DFT results

- ideal β-cristobalite GeO2: MACE-MPA-0+D3(BJ) (machine-learned potential) volume 21.2 A^3/atom; vs expt.: GeO2 (P42/mnm): volume = 9.26 Å³/atom (diffraction)
- ordered CuCl0.5Br0.5 (No. 38): DFT (PBEsol) volume 17.1 A^3/atom
- ordered In0.25Al0.75P0.5As0.5 (No. 42): PET-OMat-S (machine-learned potential) volume 23.4 A^3/atom
- BiSbSeTe2 (No. 11), +1.6% (010) biaxial strain: PBE+D3(BJ) volume 31.7 A^3/atom
- KBSi2O6 (No. 19), [001] axis strained uniaxially by +1.5%: r2SCAN meta-GGA volume 12.4 A^3/atom; vs expt.: unstrained KBSi2O6 (P212121): volume = 12.23 Å³/atom (diffraction)
- Al3GaBi4 (P-43m), +0.5% biaxial strain in the (001) plane: DFT (PBEsol) volume 32.1 A^3/atom
- SnSiO4 (P21/c): DFT-LDA volume 9.7 A^3/atom
- TlGaTi2S6 (No. 25), -0.8% (001) biaxial strain: DFT-LDA volume 21.8 A^3/atom
- Ga5AlN6 (Cm), at 7.5 GPa: PET-MAD-S 1.6 (machine-learned potential) volume 10.8 A^3/atom
- CrNbN2 (R-3m), at 10 GPa: SevenNet-l3i5 (machine-learned potential) volume 9.3 A^3/atom
- Sr2ZrLaO6 (Fm-3m): r2SCAN meta-GGA volume 16.5 A^3/atom
- LuScIn2N4 (Cm): PET-OMAD-S (machine-learned potential) volume 12.3 A^3/atom
- MnFeGe (No. 194), -1% (0001) biaxial strain: DFT-LDA volume 11.2 A^3/atom
- Li2AuBi (No. 216), at a pressure of 7.5 GPa: DFT (PBE) volume 17.6 A^3/atom; vs expt.: Li2AuBi (F-43m) at ambient pressure: volume = 18.38 Å³/atom (diffraction)
- ordered Ta0.2Nb0.8N (No. 8), [001] axis strained uniaxially by -2%: DFT (PBEsol) volume 10.5 A^3/atom
- ordered InGa0.5Al0.5S3 (No. 187), at a pressure of 0.5 GPa: PET-OMAD-S (machine-learned potential) volume 20.6 A^3/atom